DFT results

With r²SCAN, we obtain for orthorhombic Ge6 Ni1 Y2 (Amm2) a ΔEf of -0.5 eV per atom. Calculations on MnPt7 (Fm-3m) with r²SCAN yield a largest atomic magnetic moment of 4.20 Bohr magnetons, a volume magnetization μ0M of 0.00 T, an absolute value of the spin polarization at EF of 0.0 % and a ferromagnetic stabilization energy relative to the lowest competing magnetic order of -46 meV per magnetic atom. With r²SCAN, we obtain for rhombohedral Al1 Nb3 O6 (R-3c) (NM calculation) a density of 6.09 g/cm^3 and a cohesive energy of 6.71 eV per atom. Calculations on tetragonal Ge1 Mn1 Te4 Tl2 (I-42m) with r2SCAN+rVV10 yield a density of 7.01 g/cm^3, an energy above the convex hull of competing phases of -13 meV atom⁻¹ and a cohesive energy of 3.12 eV per atom. Calculations on cubic Au1 Bi1 Ca1 (F-43m) with r²SCAN yield a density of 8.99 g/cm^3, a cohesive energy of 3.41 eV per atom and a N(EF) of 0.09 per eV per atom. With r2SCAN+U, we obtain for tetragonal Fe2 O5 Ra2 (I4/mmm) a mean atomic volume of 15 Å^3/atom. With PBE0, we obtain for monoclinic Au1 Br3 Rb1 (C2/m) a mean atomic volume of 37 Å^3/atom. In the lab, it shows a volume of 33.93 Å³/atom (diffraction). With the RPA on formation and cohesion (on PBEsol's orbitals), we obtain for cubic SrZrO3 (remark: from hcp Zr) an E_f (RPA) of -3.48 eV per atom. Experimentally, SrZrO3 (Pnma) has a formation enthalpy of -1767.3 kJ/mol (298 K). With GGA-PBEsol, we obtain for Li2Fe3Ni9P7 (P-6) a density of 6.46 g/cm^3 and a N(EF) of 0.55 per eV per atom. With r2SCAN+U, we obtain for rhombohedral Cr1 Li1 O2 (R3m) a density of 4.29 g/cm^3 and an energy above the convex hull of competing phases of 24 meV atom⁻¹. With GGA-PBEsol, we obtain for tetragonal As1 H1 Th1 Ti1 (P4/nmm) a ΔEf of -0.9 eV per atom. With r2SCAN+rVV10, we obtain for monoclinic Co1 Pt3 Se12 Sn2 (P2/m) a magnetic moment of 0.0 μB per atom. With r²SCAN, we obtain for tetragonal Ba4 Bi2 I1 (I-42d) a magnetic moment of 0.1 μB per atom. With GGA-PBE, we obtain for tetragonal Ga3 Hf1 Zn1 (P4/mmm) a density of 8.56 g/cm^3, a cohesive energy of 3.36 eV per atom and a N(EF) of 0.31 per eV per atom. Calculations on CaLaAlO4 (I4mm) with HSE yield a computed minimum direct band gap of 4.98 eV, a density of 5.33 g/cm^3 and an energy above the convex hull of competing phases of 25 meV atom⁻¹. Calculations on cubic Al1 Cs2 F6 Li1 (Fm-3m) with HSE yield a computed minimum direct band gap of 9.40 eV. Calculations on orthorhombic Bi2 O3 (Pnma) with r2SCAN+D4 yield a mean atomic volume of 17 Å^3/atom. When Bi2 O3 (P-421c) is measured, the volume is 16.91 Å³/atom (diffraction). Calculations on triclinic O30 S20 Si16 Sn9 (P-1) with r2SCAN+rVV10 yield a B0 of 33 GPa. With r²SCAN, we obtain for Zr3V2Si3C (P63/mcm) a mean atomic volume of 15 Å^3/atom. With r2SCAN+U, we obtain for MnF4 (I41md) a density of 3.81 g/cm^3. Calculations on orthorhombic Cl1 I1 N2 Ti2 (Pmmn) with r²SCAN yield a ΔEf of -1.6 eV per atom. With PBEsol, at 300 K with vibrations, we obtain for monoclinic O5 Si1 Sn1 Sr1 (C2/c) an atomic volume at room temperature with phonon contributions (PBEsol) of 13.02 Å^3/atom. Calculations on tetragonal O4 V1 Yb2 (P42/ncm) with r2SCAN+U yield a largest atomic magnetic moment of 1.46 Bohr magnetons, a volume magnetization μ0M of 0.14 T, an absolute value of the spin polarization at EF of 100 % and a ferromagnetic stabilization energy relative to the lowest competing magnetic order of 23 meV per magnetic atom. With r²SCAN, we obtain for tetragonal Lu2 Pd2 Tl1 (P4/mbm) a mean atomic volume of 21 Å^3/atom. Calculations on K3Co4O8 (P-4) with r2SCAN+U yield a density of 3.33 g/cm^3. Calculations on tetragonal BiFeO3 with r2SCAN+rVV10 yield a magnetic moment of 0.0 μB per atom. In the lab, BiFeO3 (perovskite) shows a saturation moment per atom of 0.01 μB (in a saturating field, 5 K, weak ferromagnetism of canted antiferromagnet, epitaxial film, SQUID magnetometry). With HSE, we obtain for rhombohedral C1 Cd1 N2 (R-3m) a computed minimum direct band gap of 3.68 eV, a density of 4.75 g/cm^3 and an energy above the convex hull of competing phases of 99 meV atom⁻¹. Calculations on pyrite-type MgTe2 (Pa-3) with a fit to the RPA's screening (on r2SCAN's bands) yield an inverse screening length of 1.17 Å⁻¹. With r2SCAN+rVV10, we obtain for rhombohedral Ba1 Bi2 Na4 (R-3m) a mean atomic volume of 33 Å^3/atom. Calculations on orthorhombic Co1 N1 Na1 (Cmcm) with r²SCAN yield a ΔEf of 0.0 eV per atom. With GGA-PBE, we obtain for triclinic Cu1 F8 Pb1 (P-1) a ΔEf of -1.4 eV per atom. Calculations on tetragonal Co2 Mn1 Sb2 Ta1 (I-42d) with GGA-PBE yield a ΔEf of -0.2 eV per atom.